Computed values

Compound, Symmetry, Method, Result, experiment
Ba3Hf3GeS10, "P-1, No. 2", r²SCAN+rVV10, ε_s 42.4, -
silver antimony sulfide, "C2/c, No. 15", hybrid DFT (HSE06), theoretical energy gap 0.87 eV, "AgSbS2 (miargyrite, monoclinic, Cc): band gap 1.72 eV (powder, diffuse reflectance spectroscopy)"
Rb2Ga2As2O7, "P-3m1, No. 164", r²SCAN+rVV10, density ρ 4.09 g/cm3; signed distance to the hull of all other phases (positive above) -5 meV/atom; cohesive energy of the solid 4.47 eV per atom, -
CaCu4Al, "Cmmm, No. 65", DFT (r2SCAN), density ρ 5.79 g/cm3; signed distance to the hull of all other phases (positive above) 0 meV/atom; cohesive energy of the solid 3.75 eV per atom; D(E_F) 0.46 per eV per atom, -
AgGaSiSe4, "Pc, No. 7", TASK, theoretical smallest vertical gap minus fundamental gap at the TASK level 0.13 eV, -
bismuth niobate, "P2/c, No. 13", DFT (PBE), density ρ 7.43 g/cm3; signed distance to the hull of all other phases (positive above) 8 meV/atom; cohesive energy of the solid 5.77 eV per atom, BiNbO4 (phase not stated): density 7.297 g/cm³ (from XRD lattice parameters)
thallium(I) borohydride, "P4/nmm, No. 129", "an optimally tuned hybrid (PBE-based, with a spin-orbit correction)", theoretical direct–fundamental bandgap difference (optimally tuned hybrid functional) 1.50 eV, -
strontium hydroxychloride, "P63mc, No. 186", "the Bethe-Salpeter equation (on r²SCAN's bands, from G0W0's gap)", "theoretical E_opt (lowest bright exciton, QP gap from G0W0) 7.22 eV", -